First-principles data

Q: What does PBEsol give for Mg2CdN2 (I4/mmm)?
A: The lowest zone-center optical phonon frequency (negative if imaginary) is 117.5 cm-1.

Q: What does r2SCAN+D3(BJ)-ATM give for Cs2MgI2Br2 (No. 139)?
A: The cell volume per atom is 39.8 Å³ per atom.

Q: What does PBEsol give for Hf3TaPt8 (Immm)?
A: The bulk elastic modulus is 228 GPa.

Q: What does r²SCAN give for IrB4 (No. 166) (keeping the NiB4 lattice)?
A: The out-of-plane (c-axis) ρλ product is 9.374 10⁻¹⁶ Ω m².

Task: estimate the PET-OMat-S (machine-learned potential) result for K3Sc3Se2STe3 (No. 8) ([100] axis strained uniaxially by +1.6%).
Answer: strain energy 1.251 meV atom⁻¹ and uniaxial stress σ (positive in tension) 0.866 GPa

Task: estimate the PBEsol result for In2AlGaAs2Sb2 (Pm) (+3% biaxial strain in the (001) plane) (remark: without LO-TO splitting).
Answer: highest-frequency Γ mode without LO–TO splitting 310 cm-1

Q: What does MACE-MPA-0+D3(BJ) (machine-learned potential) give for In2GaAlAs3P (No. 8)?
A: The maximum zone-centre phonon frequency ω_max of the modelled cell is 345.7 cm-1 and the ΔE_mix vs. Cm In2GaAlAs4 and Cm In2GaAlP4 is -1.604 meV atom⁻¹.

Task: estimate the PBEsol result for Ga2Al4P3As3 (No. 156).
Answer: electron effective mass m* 0.29 m0

Q: What does PET-OMat-S (machine-learned potential) give for YHf2N3 (No. 164) (remark: without LO-TO splitting)?
A: The highest-frequency Γ mode without LO–TO splitting is 507 cm-1.

Task: estimate the PBEsol result for HfSiO4 (I41/amd) (+1% biaxial strain in the (100) plane).
Answer: cell volume per atom 10.9 Å³ per atom
Experiment gives unstrained HfSiO4 (I41/amd) a volume of 10.73 Å³/atom (diffraction).

Q: What does PBEsol give for La2CdCuSi2 (No. 187) (remark: doubtful)?
A: The room-temperature resistivity is 202.0 μΩ·cm.

Task: estimate the HISS+SOC result for HfO2 (No. 62).
Answer: computed E_gap 7.28 eV
In experiments on HfO2 (monoclinic, P21/c), the band gap is 5.7 eV.

Q: What does vdW-DF give for In4NSb3 (No. 156)?
A: The ΔHf is 0.12 eV per atom.

Task: estimate the PBEsol result for ordered Ba0.75Sr0.25 (No. 221).
Answer: lattice parameter a 6.124 Å, ρ 3.612 g cm⁻³ and average distance from each atom to its closest neighbor 4.330 Å

Task: estimate the PBEsol result for ordered HgSe0.375Te0.625 (No. 156).
Answer: bulk elastic modulus 44 GPa

Q: What does PET-OMat-S (machine-learned potential) give for Ga4NPSbAs (No. 82)?
A: The elastic constant C44 is 63.20 GPa, the Voigt-Reuss-Hill Poisson ratio ν_VRH is 0.238, the Vickers hardness (empirical model) is 7.167 GPa, the polycrystalline longitudinal sound velocity is 5.116 km/s, the transverse sound velocity vt of the polycrystalline aggregate is 2.999 km/s and the Debye temperature from elastic constants is 361.8 K.

Task: estimate the PBEsol result for NaO2F2 (No. 12).
Answer: cell volume per atom 13.2 Å³ per atom

Q: What does r2SCAN+D4 give for SbAsP2 (Cm)?
A: The density of states within about 0.4 eV of the Fermi energy is 0.126 states/eV per atom and the ΔE_mix vs. P-3m1 AsP and P-3m1 SbP is 9.624 meV atom⁻¹.

Q: What does PBEsol give for GaBAsSb (No. 25)?
A: The bulk elastic modulus is 81 GPa.

Q: What does PBEsol give for AuTlSe2 (No. 5)?
A: The bulk elastic modulus is 20 GPa.

Q: What does PBE0+SOC give for InGa2AlSb2As2 (Cm)?
A: The computed E_gap is 1.33 eV.

Task: estimate the PBEsol result for TiWCu (No. 129).
Answer: density of states within about 0.2 eV of the Fermi energy 0.522 states/eV per atom, Hill shear modulus 90.63 GPa, Young's modulus (Voigt–Reuss–Hill average) 235.8 GPa, elastic constant C11 318.4 GPa, elastic constant C12 151.7 GPa and elastic constant C13 130.9 GPa

Task: estimate the HSE06 result for MgHfPtZn (F-43m) (at 15 GPa).
Answer: lowest zone-center optical phonon frequency (negative if imaginary) 121.3 cm-1

Q: What does SG4 give for TaAuCu (P-6m2)?
A: The cell volume per atom is 15.1 Å³ per atom.